Simulation summary

Compound & Symmetry & System & Method & Remark & Result & observed \\
\hline
NiSiGe & P4/nmm & superlattice with a 1 + 1 repeat & SevenNet-0 (machine-learned potential) & - & average volume per atom 14.6 A^3/atom & - \\
Sc-Cu-Al compound Sc$_2$CuAl$_3$ & P3m1 & - & r2SCAN & - & average volume per atom 17.6 A^3/atom & - \\
TaMoRhCu5 & Cm & 2 + 2 superlattice & r2SCAN & - & average volume per atom 13.2 A^3/atom & - \\
Fe-Ni compound FeNi$_2$ & P$\bar{3}$m1 & - & PBEsol & - & magnetization M 1.24 μB/atom & FeNi2 (alloy, Fm-3m): saturation moment per atom 1.444 μB (2 K, SQUID) \\
V-Fe-Ni compound VFeNi$_2$ & P4/mmm & - & rMS-RPBEl & doubtful & DOS within ~0.4 eV of E$_F$ 0.684 states/eV per atom; electron spin polarization in an energy window around E$_F$ -80.34 %; highest spin magnetic moment among all atomic sites 1.986 μ_B & - \\
Zn2Cd2SSeTe2 & C2 & 1 + 1 superlattice & PET-MAD-S 1.6+D3(BJ) (machine-learned potential) & - & θ$_D$ from the mean sound velocity 208.7 K & - \\
SrMgNiPdSi$_2$ & P2/m & superlattice with a 1 + 1 repeat & PBEsol & - & DOS within ~0.4 eV of E$_F$ 0.443 states/eV per atom & - \\
CuAl2-type Ta$_2$Ni & - & - & LDA & doubtful: it includes the strain energy of another functional's geometry & E$_{form}$ -0.24 eV/atom & - \\
ordered Fe$_3$Si$_{0.5}$Ge$_{0.5}$ & P$\bar{4}$m2 & superlattice with a 2 + 2 repeat & HSE06 & - & computed energy band gap 0.00 eV & - \\
magnesium cadmium carbide (MgCdC$_3$) & P2/m & superlattice with a 1 + 1 repeat & PBEsol & - & E$_{form}$ 0.63 eV/atom & - \\
zirconium chromium selenide (ZrCr$_2$Se) & Cmcm & - & HSE06 & not the ground state; doubtful & E$_{form}$ 0.34 eV/atom & - \\
MnSeTe & - & sheet, two layers, parallel, Se over Mn & HSE06 & doubtful & vacuum work function 4.90 eV & - \\
TiS & P-6m2 & - & WC & - & DOS within ~0.4 eV of E$_F$ 0.361 states/eV per atom & - \\
YNi2Ge2 & P4/nmm & - & PBEsol & - & average volume per atom 15.5 A^3/atom & - \\
NbMoCN & P$\bar{6}$m2 & superlattice with a 4 + 4 repeat & PET-OMat-S (machine-learned potential) & - & G$_{Hill}$ 196.1 GPa; VRH-averaged elastic modulus E 488.0 GPa; Poisson's ratio (Hill) 0.244; v$_L$ (polycrystal) 8.397 km/s; transverse sound velocity v$_t$ of the polycrystalline aggregate 4.883 km/s; θ$_D$ from the mean sound velocity 728.6 K & - \\
rubidium aluminum bismuth hydride (RbAlBiH) & R3m & - & HSE06 & - & average volume per atom 29.2 A^3/atom & - \\
LiPdCu6 & P4/mmm & 1 + 1 superlattice & HSE06 & - & average volume per atom 12.5 A^3/atom & - \\
Pt-Au compound Pt$_3$Au & Pm$\bar{3}$m & - & PBEsol & - & E$_{form}$ 0.06 eV/atom & - \\
tungsten boride (WB$_2$) & R$\bar{3}$m & - & HSE06 & - & DOS within ~0.4 eV of E$_F$ 0.234 states/eV per atom & - \\
Th$_2$CuAgAsPO$_2$ & Pmm2 & superlattice with a 1 + 1 repeat & OFR2 & - & reflectance (589 nm) 45.80 %; n at 589 nm 4.634; extinction coefficient at 589 nm 1.567; n at 193 nm 2.141; extinction coefficient at 193 nm 1.802 & - \\
hafnium bismuth telluride (HfBiTe) & - & sheet, parallel-stacked bilayer, Te on top of Te & SG4 & - & DOS within ~0.2 eV of E$_F$ 0.451 states/eV per atom & - \\
lanthanum palladium gallium nitride (LaPdGaN) & P4/nmm & - & BEEF-vdW & - & computed energy band gap 0.00 eV & - \\
Zn4Ga2MgAl & C2/m & 1 + 1 superlattice & r2SCAN-L & - & DOS within ~0.4 eV of E$_F$ 0.299 states/eV per atom & - \\
Cu-Sn compound Cu$_2$Sn & Pnma & - & MS-B86bl & - & DOS within ~0.4 eV of E$_F$ 0.300 states/eV per atom & - \\